First-principles data

crystal  space group  theory  volume [Å³/atom]  experimental value
A15 Mo3Al  -  HSE06  14.9  -
rocksalt BaS  Fm-3m  HSE06  32.9  volume 32.58 Å³/atom (diffraction)